PBE run on zincite (zinc oxide) finished: calculated smallest direct gap = 0.813 eV; vs measured: band gap = 3.35 eV (hexagonal)
HSE06@PBE run on cadmoselite (cadmium selenide), uniaxial [0001] strain of -0.5% finished: calculated band gap = 1.32 eV; vs measured: unstrained CdSe (hexagonal, P63mc): band gap = 1.7 eV
PBE run on RuSrN2 in #129 finished: calculated band gap = 0.00 eV
PBEsol run on Co8Mo3Ti in #115 finished: density of states within about 0.4 eV of the Fermi level = 1.592 states/eV per atom, spin polarisation near the Fermi level = -10.92 %, largest spin moment on one atom = 0.490 μB
PBE run on IrTaO4 in #14 (remark: doubtful: the gap is so narrow that the bands may be inverted) finished: mean electron mass = 0.97 m_e
LDA run on cadmium telluride in #194 (remark: doubtful: it includes the strain energy of another functional's geometry) finished: energy relative to the wurtzite structure = 136.3 meV/atom
HSE06@PBE run on Al4PAs3 in #25 finished: calculated smallest direct gap = 2.080 eV
PET-OMAD-S (machine-learned potential) run on Sn3La5 in #193 (remark: doubtful: it relaxed to a cell whose proportions differ from the given one's by over 8%) finished: energy of formation = -0.70 eV/atom
PBE0@PBE run on SnGe2SiO8 in Pmmm finished: calculated band gap = 3.90 eV
PBE+U run on Cr9Cu3O16 in C2 finished: net moment = 0.89 μB/atom
LDA run on ZnPbSeTe in #160, constrained to the CdZnSeTe lattice finished: calculated smallest direct gap = 1.155 eV
HSE06@PBE run on ZnMg3O4 in #47, -3% strain along [100], no Poisson relaxation finished: calculated smallest direct gap = 5.590 eV
PBEsol run on SnSiO4 in #216 finished: calculated band gap = 2.75 eV
PBEsol run on FeO in Fm-3m, +3.38% shear strain between [110] and [001] finished: density of states within about 0.2 eV of the Fermi level = 0.634 states/eV per atom, mean Fermi velocity = 3.165 10⁵ m/s, spin polarisation near the Fermi level = -94.45 %, largest spin moment on one atom = 3.523 μB, energy relative to the unstrained cell = 1.030 meV/atom, shear stress = 0.966 GPa; vs measured: FeO (Fm-3m): ordered moment = 4.03 μB (for Fe, for the composition Fe₀.₉₉O, at 8 K, by neutron diffraction, on a powder)
HSEsol run on Sn2TeSSe2, two-dimensional crystal (remark: doubtful) finished: work function = 5.47 eV
PBE run on B2 RhY in #221 (remark: doubtful) finished: density of states within about 0.2 eV of the Fermi level = 0.371 states/eV per atom, mean Fermi velocity = 3.640 10⁵ m/s
PET-OMat-S+D3(BJ) (machine-learned potential) run on K4PbCSe in R3m finished: energy of formation = 0.03 eV/atom
PBE run on K2CuSb in Cmcm finished: density = 3.290 g/cm³, mean distance to the nearest neighbour = 3.057 Å, lattice constant a = 10.63 Å, lattice constant b = 7.943 Å, lattice constant c = 6.302 Å, mean distance from the Cu site to its 2 nearest neighbours = 2.528 Å
GW (G0W0 from PBE) run on cubic NaTaO3 in Pm-3m finished: calculated smallest direct gap = 4.273 eV; vs measured: NaTaO3 (orthorhombic perovskite, Pnma): band gap = 4.0 eV
PBE run on chromium sulfide bromide, two-dimensional crystal (remark: doubtful) finished: mean electron mass = 0.35 m_e
SevenNet-l3i5 (machine-learned potential) run on Zn7MgSe8 in #6 (remark: without LO-TO splitting) finished: top optical phonon = 290 cm-1
vdW-DF-C09 run on PZT 50/50 in #38, uniaxial [100] strain of -1% finished: calculated band gap = 2.21 eV
PET-MAD-S 1.6 (machine-learned potential) run on Co4Pt2TiNiAl8 in Imm2, +2% biaxial strain in the (001) plane finished: energy relative to the unstrained cell = 8.268 meV/atom, mean in-plane stress, positive in tension = 4.876 GPa
PBE run on Cd3Mg2STe4 in #8, uniaxial [010] strain of -2.4% finished: lattice constant a = 15.10 Å, lattice constant b = 4.430 Å, lattice constant c = 11.19 Å, density = 4.714 g/cm³, mean distance to the nearest neighbour = 2.710 Å, shortest distance from Cd to its first shell of neighbours = 2.602 Å
PBE run on GaInN2 in #156, +3% (11-20) biaxial strain finished: lattice constant a = 3.459 Å, lattice constant c = 5.729 Å, density = 6.098 g/cm³, mean distance to the nearest neighbour = 2.044 Å, shortest distance from Ga to its first shell of neighbours = 1.983 Å, longest distance from Ga to its first shell of neighbours = 2.108 Å
PBE run on In2GaAlN4 in P3m1, +1.2% uniaxial strain along [0001] finished: calculated band gap = 0.47 eV
GFN1-xTB (tight binding) run on SnSi5Ge6 in #6, uniaxial [100] strain of +0.8% finished: volume = 23.9 Å³/atom
PBEsol run on Co7Ir in #187, +1.5% (0001) biaxial strain finished: volume = 11.3 Å³/atom
PBE run on Co2Ni2GeSi3 in Pm finished: energy of formation = -0.39 eV/atom
r²SCAN run on In5P4As in I-4m2, -1.5% biaxial strain in the (001) plane finished: mean electron mass = 0.06 m_e
PBE run on Nb2SnNiO8 in #12, -1% (001) biaxial strain finished: volume = 13.8 Å³/atom
PBEsol run on Al4N2PAs in #121 finished: volume = 15.2 Å³/atom